{"formula": "Sr4CaCd", "sg": "P4/mmm", "xc": "DFT (PBEsol)", "remark": "without LO-TO splitting", "highest optical phonon frequency at Γ [1/cm]": 129}
{"formula": "TiSSe", "case": "two-dimensional (2D) nanosheet, +2% in-plane uniaxial strain perpendicular to the shortest lattice vector", "xc": "DFT (PBEsol)", "strain energy E_s [meV/atom]": 2.474, "uniaxial stress (tension positive) [N/m]": 1.410}
{"formula": "Zn7STe6", "sg": "I-4m2", "xc": "Stillinger-Weber (force field)", "incompressibility [GPa]": 60}
{"formula": "Pd3Co", "sg": "P6_3/mmc", "xc": "r2SCAN-L", "magnetization M [μB/atom]": 0.77, "experiment": "Pd3Co (phase not stated): saturation moment per atom 0.84 μB"}
{"formula": "FeSnAl", "sg": "I4mm", "case": "using the FeGaAl cell parameters", "xc": "r2SCAN+SOC", "magnetization M [μB/atom]": 0.33}
{"formula": "Sc4RhCo2Hg", "sg": "R-3m", "case": "(0001) biaxial strain, ε = +2.4%", "xc": "MACE-MPA-0 (machine-learned potential)", "average volume per atom [A^3/atom]": 17.7}
{"formula": "CdPb5O6", "case": "two-dimensional (2D) nanosheet", "xc": "hybrid DFT (HSE06)", "computed band-gap energy [eV]": 3.16}
{"formula": "NaZnSb", "sg": "P4/nmm", "case": "(001) biaxial strain, ε = -1.5%", "xc": "DFT (LDA)", "computed band-gap energy [eV]": 0.00}
{"formula": "wurtzite InSb", "case": "ε_[0001] = +2.4%, uniaxial", "xc": "HSE12s", "remark": "doubtful: the k-mesh, or the interpolation on it, may be too coarse", "average volume per atom [A^3/atom]": 35.3, "experiment": "unstrained InSb (F-43m): volume 33.85 Å³/atom (diffraction)"}
{"formula": "TiPtTe4", "sg": "P-3m1", "xc": "optB88-vdW", "DOS near E_F (about ±0.4 eV) [states/eV per atom]": 0.580}
{"formula": "Pt10NiPd", "sg": "P2/m", "xc": "hybrid DFT (HSE06)", "computed band-gap energy [eV]": 0.00}
{"formula": "TaV3Ni4", "sg": "Pmm2", "xc": "DFT (r2SCAN)", "computed band-gap energy [eV]": 0.00}